First-principles data

compound, space group, case, functional, remark, result, measured
tetragonal CaZnGa₂Al, #119, (001)-plane biaxial strain: -1.5%, DFT-PBEsol, without LO-TO splitting, highest optical phonon frequency at Γ 283 cm⁻¹, -
Cu2In4SbAsTe4, C222, -, DFT-PBEsol, -, V/N 30.2 Å3/atom, -
orthorhombic AgBiSCl₂, #63, -, r²SCANh, -, calculated Eg 1.92 eV, -
monoclinic SiC, #12, -, GFN1-xTB (tight binding), -, lowest zone-center optical phonon frequency (negative if imaginary) 207.9 cm⁻¹, -
BaAg2Te2, P-3m1, -, MS2, -, electron effective mass 0.12 m₀, -
VZn3, Pm-3m, -, DFT-PBEsol, -, density of states N(E) averaged over approximately EF ± 0.2 eV 0.474 states/eV per atom; Fermi-surface average of vF 3.750 10⁵ m/s; Drude plasma energy ħω_p averaged over directions 3.978 eV; mean ρ0 × λ over crystal directions 14.25 10⁻¹⁶ Ω m², -
orthorhombic BaSr₂SiO₅, #69, -, DFT-r2SCAN, doubtful: the cell and its end members may not have kept one structure, energy relative to the composition-weighted average of Ba₃SiO₅ and Sr₃SiO₅ in their I4/mcm forms 47.92 meV/atom, -
rhombohedral PdPtH₆, #148, (101̄0)-plane biaxial strain: +0.8%, DFT-r2SCAN, -, c lattice constant 11.61 Å; volumetric mass density 7.407 g/cc; average distance from each atom to its closest neighbor 1.681 Å; minimum first-shell coordination distance d_min of Pd 1.720 Å; distance from Pd to its farthest first-shell neighbor 1.724 Å; out-of-plane strain ε⊥ for the (101̄0) orientation -0.584 %, -
tetragonal Hf₂Nb₂In, #139, -, PBEsol+DMFT, -, largest screened d-shell local moment in the paramagnetic phase 0.093 Bohr magnetons; largest instantaneous d-electron local moment 1.728 Bohr magnetons; QP mass enhancement 1.050, -
monoclinic Pb₂Cd₂S₃Te, #6, -, DFT-HSE06, -, calculated min. direct gap 2.062 eV; hole effective mass mh* harmonically averaged over directions 0.627 m₀, -
cubic Ca₂PdAu, #225, -, PET-OMAD-S (machine-learned potential), -, isotropic shear modulus μ (Hill approximation) 23.93 GPa; modulus of elasticity (Hill average) 63.06 GPa; elastic constant C11 82.21 GPa; elastic constant C12 45.40 GPa; elastic constant C44 28.52 GPa; Voigt-Reuss-Hill Poisson ratio ν_VRH 0.318, -
rhombohedral Hf₃ON, #160, -, r²SCAN+D3(BJ)-ATM, -, formation enthalpy -1.84 eV/atom, -
α-TiCu₄, -, -, PET-MAD-S 1.6 (machine-learned potential), -, elastic constant C44 96.23 GPa; Voigt-Reuss-Hill Poisson ratio ν_VRH 0.312; polycrystalline longitudinal sound velocity 5.313 km/s; vt (polycrystal) 2.776 km/s; Debye temperature (elastic) 400.5 K, -
Cu2Ga2STe3, C2, -, DFT-HSE06, without LO-TO splitting, highest optical phonon frequency at Γ 311 cm⁻¹, -
monoclinic Cu₂MgSnSSe₃, #8, -, AM05, doubtful: it includes the strain energy of another functional's geometry, formation enthalpy -0.50 eV/atom, -
trigonal Cd₄Zn₂SSe₅, #156, -, PET-OMat-S (machine-learned potential), -, formation enthalpy -0.64 eV/atom, -
ZrMoSi, Pnma, -, DFT-r2SCAN, -, density of states N(E) averaged over approximately EF ± 0.4 eV 0.431 states/eV per atom; isotropic shear modulus μ (Hill approximation) 107.3 GPa; modulus of elasticity (Hill average) 270.4 GPa; Voigt-Reuss-Hill Poisson ratio ν_VRH 0.260; polycrystalline longitudinal sound velocity 6.843 km/s; vt (polycrystal) 3.898 km/s, -
monoclinic Na₂Li₂SnO₄, #12, +1.5% [100] uniaxial strain, SevenNet-0 (machine-learned potential), -, "E_strain 0.958 meV/atom; uniaxial stress (+ tensile, − compressive) 1.644 GPa", -
AcKSe2, R-3m, -1% biaxial strain in the (0001) plane, DFT-r2SCAN, -, out-of-plane strain ε⊥ for the (0001) orientation 0.845 %, -
tetragonal perovskite SrHfO₃, -, "(001)-plane biaxial strain: +3%, cell clamped out of plane", PET-OMAD-S+D3(BJ) (machine-learned potential), -, E_strain 24.80 meV/atom; direction-averaged in-plane stress σip (positive for tension) 9.437 GPa, -
monoclinic K₂SnZn₂Te₄, #12, -, SCAN+rVV10, doubtful: it includes the strain energy of another functional's geometry, formation enthalpy -0.65 eV/atom, -
Cu3Au-type Ni₃In, -, -, TPSS, -, V/N 12.7 Å3/atom, -
triclinic AuAsSe₄, #2, -, HSE06+D3(BJ), -, K0 20 GPa, -
wurtzite ZnSe, P63mc, at 1 GPa, Stillinger-Weber (force field), -, V/N 22.4 Å3/atom, ZnSe (P63mc) at ambient pressure: volume = 22.39 Å³/atom (diffraction)
tetragonal Ba₃Hf₂O₇, #139, (100)-plane biaxial strain: -0.75%, GW (G0W0@r²SCAN), -, calculated Eg 5.06 eV, -
two-layer pseudowollastonite (CaSiO3), C2/c, +2.4% uniaxial strain along [001], DFT-PBEsol, -, "E_strain 2.682 meV/atom; uniaxial stress (+ tensile, − compressive) 2.775 GPa", -
monoclinic Y₆C₃Se₂S, #12, (001)-plane biaxial strain: +1%, PET-MAD-S 1.6 (machine-learned potential), without LO-TO splitting, highest optical phonon frequency at Γ 454 cm⁻¹, -
Te5Se3O18, R3, -, r²SCAN+D3(BJ), -, formation enthalpy -0.90 eV/atom, -
HfTaWMo, Cmm2, -, DFT-PBEsol, without LO-TO splitting, highest optical phonon frequency at Γ 198 cm⁻¹, -
orthorhombic Hg₃CdSeTe₃, #25, -, DFT-PBEsol, without LO-TO splitting, highest optical phonon frequency at Γ 160 cm⁻¹, -
rhombohedral InGa₂AlP₄, #160, -, DFT-r2SCAN, -, static dielectric constant ε0 11.2, -
rhombohedral HfZrSiP, #160, -, MS-B86bl, -, density of states N(E) averaged over approximately EF ± 0.2 eV 0.712 states/eV per atom; Fermi-surface average of vF 3.030 10⁵ m/s, -